First-principles data

Task: estimate the G0W0+BSE result for MgScAlO4 (No. 74).
Answer: binding energy of the first direct exciton 0.865 eV, lowest bright exciton energy 6.052 eV and refractive index n at 589 nm with electron-hole interaction 1.863
In experiments on MgScAlO4 (R-3m), the refractive index is 1.8148 (at 1690 nm, in the basal plane, Mueller-matrix ellipsometry).